DFT results

Task: estimate the PET-MAD-S 1.6 (machine-learned potential) result for Al2Hf5N3 (R-3m, rhombohedral) (+0.5% axial strain in the [11-20] direction).
Answer: energy relative to the unstrained cell 0.284 meV/atom and uniaxial stress, positive in tension 1.268 GPa

Q: What does PET-OMAD-S (machine-learned potential) give for B2GaN2P (P3m1, trigonal)?
A: The elastic constant C44 is 109.5 GPa, the Poisson's ratio (Hill average) is 0.285, the longitudinal speed of sound in a polycrystal is 8.898 km/s, the transverse speed of sound in a polycrystal is 4.876 km/s and the elastic Debye temperature is 760.1 K.

Q: What does PBEsol give for Co4NiSi5 (P4/m, tetragonal)?
A: The lattice constant a is 6.300 Å, the lattice constant c is 2.653 Å, the density is 6.857 g/cm³ and the mean distance to the nearest neighbour is 2.346 Å.

Q: What does HSE06 give for calcium peroxide (CaO2) (Pna21, orthorhombic)?
A: The electron effective mass is 1.59 electron masses.

Task: estimate the PBEsol result for CaMgSb (I4/mmm, tetragonal).
Answer: lattice constant a 4.420 Å, lattice constant c 16.01 Å, density 3.951 g/cm³ and mean distance to the nearest neighbour 3.103 Å

Q: What does N12 give for Ir4Co (R-3m)?
A: The volume is 13.5 Å³ per atom.

Task: estimate the PBEsol result for SnTi6Zn (P4/mmm, tetragonal).
Answer: density of states within about 0.2 eV of the Fermi level 1.026 states/eV per atom

Q: What does AM05 give for Se2TaZr (P63/mmc, hexagonal)?
A: The density of states within about 0.2 eV of the Fermi level is 0.949 states/eV per atom.

Task: estimate the RPA@r2SCAN result for C4F6 (R-3m, rhombohedral).
Answer: formation energy -1.07 eV per atom

Task: estimate the PET-OMAD-S (machine-learned potential) result for Ag2AlAuSc4 (R-3m, rhombohedral) (remark: without LO-TO splitting).
Answer: highest zone-center phonon 277 cm⁻¹

Task: estimate the BEEF-vdW result for Co2Nb3NiSi3 (P3m1, trigonal).
Answer: calculated band gap 0.00 eV

Q: What does r²SCAN give for CaHMgP (R-3m, rhombohedral)?
A: The calculated smallest direct gap is 2.669 eV.

Task: estimate the HSE06 result for Ba2GeO6Zr (P4/mmm, tetragonal) (P4/mmm configuration, 33% heteroatomic pairs).
Answer: calculated band gap 3.48 eV

Q: What does vdW-DF-cx give for 3R-niobium disulfide (at a pressure of 4 GPa)?
A: The density of states within about 0.2 eV of the Fermi level is 0.881 states/eV per atom and the mean Fermi velocity is 2.555 10⁵ m/s.

Task: estimate the MACE-MPA-0 (machine-learned potential) result for CuMo6Ti5 (Immm, orthorhombic) (remark: without LO-TO splitting).
Answer: highest zone-center phonon 219 cm⁻¹

Q: What does HSE06+BSE give for anticotunnite lithium oxide (+1.5% axial strain in the [001] direction)?
A: The binding energy of the lowest direct exciton is 0.937 eV, the energy of the lowest bright exciton is 6.458 eV and the refractive index at 589 nm with excitons is 1.810.
As measured, unstrained Li2O (Fm-3m) has a refractive index of 1.644 (at 589.3 nm, 293 K).

Task: estimate the MACE-MPA-0 (machine-learned potential) result for CrHf3N6Ta2 (P3m1, trigonal).
Answer: elastic constant C44 73.36 GPa, Poisson's ratio (Hill average) 0.322, longitudinal speed of sound in a polycrystal 5.762 km/s, transverse speed of sound in a polycrystal 2.950 km/s and elastic Debye temperature 446.6 K

Q: What does PBEsol give for BaSr2Te4Zn (P2/m, monoclinic)?
A: The calculated band gap is 0.38 eV.

Task: estimate the r²SCAN result for CoMnNi8Pd2 (P-1, triclinic) ((001) in-plane biaxial strain of +2.4%).
Answer: largest spin moment on one atom 3.852 μB

Q: What does PBEsol give for Ag2Co5Cu (Cmmm)?
A: The density is 9.837 g/cm³, the mean distance to the nearest neighbour is 2.524 Å, the lattice constant a is 5.099 Å, the lattice constant b is 7.451 Å, the lattice constant c is 5.100 Å and the mean distance from the Ag site to its 12 nearest neighbours is 2.578 Å.

Task: estimate the r2SCAN+rVV10 result for α-CW2 (P-3m1, trigonal).
Answer: density of states within about 0.2 eV of the Fermi level 0.449 states/eV per atom and mean Fermi velocity 7.174 10⁵ m/s

Task: estimate the PBEsol result for reidite (zirconium silicate) (I41/a, tetragonal) (at a pressure of 12 GPa).
Answer: onset of strong absorption (10 per μm) 4.621 eV, reflectance at 589 nm 14.05 %, refractive index at 589 nm 2.200, extinction coefficient at 589 nm 0.000, refractive index at 193 nm 2.704 and extinction coefficient at 193 nm 0.595
As measured, ZrSiO4 (zircon, I41/amd) at ambient pressure has a refractive index of 1.92 (visible light).

Task: estimate the PBEsol result for ordered Cd0.6Hg0.4S (Imm2, orthorhombic) (+1.5% biaxial (001) strain at constant perpendicular cell length) (remark: doubtful: the gap is so narrow that the bands may be inverted).
Answer: electron effective mass 0.04 electron masses

Q: What does LDA give for Li7NbO6 (R3, rhombohedral) ((11-20) in-plane biaxial strain of +2%)?
A: The volume is 9.2 Å³ per atom.

Task: estimate the r2SCAN+rVV10 result for Ba2H3N3Sr4 (C2/m, monoclinic) ((010) in-plane biaxial strain of +1%).
Answer: energy relative to the unstrained cell 1.023 meV/atom and mean in-plane stress, positive in tension 0.797 GPa

Task: estimate the PBEsol result for Ag2CdSnTeS2Se (Cm) (-1.2% uniaxial strain along [010]).
Answer: energy relative to the unstrained cell 0.530 meV/atom and uniaxial stress, positive in tension -0.494 GPa

Q: What does r²SCAN give for Ge2Hf3 (P4/mbm, tetragonal) ([001], [110] shear strain component = +2.25%)?
A: The calculated band gap is 0.00 eV.
In the lab, unstrained Ge2Hf3 (P4/mbm) shows a band gap of 0 eV (metallic, no gap).

Q: What does r²SCAN give for B7N5P2 (R3m, rhombohedral)?
A: The lattice constant a is 2.744 Å, the lattice constant c is 47.88 Å, the density is 3.312 g/cm³ and the mean distance to the nearest neighbour is 1.608 Å.

Q: What does rev-vdW-DF2 give for Ti2VSnSe8 (P3m1)?
A: The density is 5.467 g/cm³, the mean distance to the nearest neighbour is 2.588 Å, the lattice constant a is 3.594 Å, the lattice constant c is 24.36 Å and the mean distance from the Ti site to its 6 nearest neighbours is 2.572 Å.

Task: estimate the HSE06 result for Ge2HfO8Ti (I-4, tetragonal) ((001) in-plane biaxial strain of +0.8%).
Answer: calculated smallest direct gap 4.259 eV and median energy of the optical transitions 9.501 eV

Q: What does PBEsol give for Cd2Mg2S2SeTe (P4/mmm, tetragonal)?
A: The formation energy is -0.77 eV per atom.

Task: estimate the rev-vdW-DF2 result for Mo2Se (P-3m1, trigonal).
Answer: density of states within about 0.2 eV of the Fermi level 0.834 states/eV per atom